Computed values

Calculations on an ultrathin sheet of ZnIn2S4 (zinc indium sulfide) with DFT (r2SCAN) (remark: doubtful) yield a workfunction of 6.7 eV.
Calculations on Ba2RuSnO6 in P4/mmm with revTPSS (remark: not the ground state) yield a DOS near EF (about ±0.2 eV) of 0.258 states/eV per atom and a maximum spin magnetic moment on a single atom of 1.412 μ_B.
Calculations on orthorhombic CoNiB in Ima2 with PET-OMat-S (machine-learned potential) yield a softest optical mode frequency at q = 0 (negative if unstable) of 149.5 1/cm.
With MACE-MPA-0 (machine-learned potential), we obtain for cubic ScN (scandium nitride) in Fm-3m (+2% uniaxial deformation along [111]) an average volume per atom of 12 A^3/atom. Measurements on unstrained ScN (Fm-3m) find a volume of 11.39 Å³/atom (diffraction).